{"compound": "orthorhombic Al1 La1 O6 Y2", "space_group": "Pmn2_1", "method": "GGA-PBEsol", "atomic volume [Å³ per atom]": 13.7}
{"compound": "Ni3Sn4", "space_group": "C2/m", "method": "GGA-PBE", "atomic volume [Å³ per atom]": 18.4, "experiment": "volume 17.86 Å³/atom (diffraction)"}
{"compound": "rhombohedral Cu2 Ni3 O8 Sb1", "space_group": "R-3m", "method": "GGA-PBEsol", "atomic volume [Å³ per atom]": 10.3}
{"compound": "rhombohedral Cr1 Na1 Se2", "space_group": "R-3m", "method": "r²SCAN", "atomic volume [Å³ per atom]": 20.6, "experiment": "volume 20.34 Å³/atom (4 K, diffraction)"}
{"compound": "orthorhombic Au1 Mg1 Pb8", "space_group": "C222", "method": "r²SCAN+rVV10", "atomic volume [Å³ per atom]": 29.0}
{"compound": "tetragonal Bi1 K1 Mg1", "space_group": "P4/nmm", "method": "GGA-PBEsol", "atomic volume [Å³ per atom]": 32.9}
{"compound": "Ga3ScO6", "space_group": "R32", "method": "GGA-PBE", "atomic volume [Å³ per atom]": 10.5}
{"compound": "orthorhombic C1 N1 Ti2", "space_group": "Cmmm", "method": "r²SCAN", "atomic volume [Å³ per atom]": 9.8}
{"compound": "cubic Fe1 Ru1", "space_group": "Pm-3m", "method": "SCAN", "remark": "doubtful", "atomic volume [Å³ per atom]": 12.8}
{"compound": "hexagonal In1 Se2 Ta1", "space_group": "P-6m2", "method": "GGA-PBE", "atomic volume [Å³ per atom]": 25.0}
{"compound": "cubic PbTiO3", "system": "relaxed from Pmmm", "method": "GGA-PBEsol", "atomic volume [Å³ per atom]": 12.0, "experiment": "PbTiO3 (P4mm): volume 12.67 Å³/atom (158 K, diffraction)"}
{"compound": "MnSbSe2I", "space_group": "C2/m", "system": "spins alternating (001) planes", "method": "DFT-LDA", "atomic volume [Å³ per atom]": 25.2, "experiment": "MnSbSe2I (C2/m): volume 27.15 Å³/atom (153 K, diffraction)"}
{"compound": "monoclinic Hf3 N4 Ti1", "space_group": "P2_1/m", "method": "r²SCAN", "atomic volume [Å³ per atom]": 11.1}
{"compound": "rhombohedral C2 Hf1 Zr1", "space_group": "R-3m", "method": "rev-vdW-DF2", "atomic volume [Å³ per atom]": 12.6}
{"compound": "tetragonal Al1 Co2 Mo1", "space_group": "P4/mmm", "method": "r²SCAN", "remark": "doubtful: it relaxed to a cell whose proportions differ from the given one's by over 8%", "atomic volume [Å³ per atom]": 12.7}
{"compound": "orthorhombic Au2 Hf2 N3 P1 Rb2", "space_group": "Fmm2", "method": "GGA-PBEsol", "atomic volume [Å³ per atom]": 24.7}
{"compound": "4H-SiC", "system": "pressurized to 6 GPa", "method": "GFN1-xTB (tight binding)", "atomic volume [Å³ per atom]": 11.0, "experiment": "SiC (R3m) at ambient pressure: volume 10.36 Å³/atom (diffraction)"}
{"compound": "monoclinic Hf1 S2 Se2 Sn1", "space_group": "C2", "method": "GGA-PBEsol", "atomic volume [Å³ per atom]": 29.1}
{"compound": "monoclinic In1 S1", "space_group": "C2/m", "system": "under biaxial strain of +2% in the (010) plane", "method": "DFT-LDA", "atomic volume [Å³ per atom]": 22.7, "experiment": "unstrained In1 S1 (Pnnm): volume 23.29 Å³/atom (diffraction)"}
{"compound": "orthorhombic In1 N5 Sc3 Y1", "space_group": "Imm2", "method": "MACE-MPA-0 (machine-learned potential)", "atomic volume [Å³ per atom]": 12.5}
{"compound": "orthorhombic Au1 S1 Sb1 Se1", "space_group": "Amm2", "system": "pressurized to 1 GPa", "method": "DFT-LDA", "atomic volume [Å³ per atom]": 20.6}
{"compound": "HfTiGe2", "space_group": "Pmma", "system": "+2.4% biaxial strain in the (001) plane", "method": "GGA-PBEsol", "atomic volume [Å³ per atom]": 17.1}
{"compound": "monoclinic Ge1 N8 Si5", "space_group": "Pm", "system": "under biaxial strain of -1.2% in the (010) plane", "method": "GGA-PBEsol", "atomic volume [Å³ per atom]": 10.7}
{"compound": "WC-type NbN", "system": "pressurized to 12 GPa", "method": "GGA-PBEsol", "atomic volume [Å³ per atom]": 10.2, "experiment": "NbN (P-6m2) at ambient pressure: volume 10.44 Å³/atom (diffraction)"}
{"compound": "rock salt CdTe", "method": "GGA-PBEsol", "atomic volume [Å³ per atom]": 26.8, "experiment": "CdTe (F-43m): volume 34.01 Å³/atom (diffraction)"}
{"compound": "hexagonal Si1 Sn1", "space_group": "P-6m2", "method": "r²SCAN", "atomic volume [Å³ per atom]": 27.1}
{"compound": "CoSb2", "space_group": "Pnnm", "method": "GGA-PBEsol", "atomic volume [Å³ per atom]": 19.6}
{"compound": "Al5In3P2N2Sb4", "space_group": "Cm", "method": "GGA-PBEsol", "atomic volume [Å³ per atom]": 22.6}
{"compound": "monoclinic Al7 Ga1 N8", "space_group": "Pm", "method": "GGA-PBE", "atomic volume [Å³ per atom]": 10.8}
{"compound": "rhombohedral Hf1 Mn1 Ni2 O6", "space_group": "R3", "method": "GGA-PBE", "remark": "not the ground state", "atomic volume [Å³ per atom]": 10.3}
{"compound": "tetragonal Ge3 Mo1 Si3 W2", "space_group": "I4mm", "system": "under biaxial strain of -2% in the (001) plane", "method": "revTPSS", "atomic volume [Å³ per atom]": 13.6}
{"compound": "CrSi2", "space_group": "P6422", "method": "r²SCAN", "atomic volume [Å³ per atom]": 11.6, "experiment": "volume 12.02 Å³/atom (diffraction)"}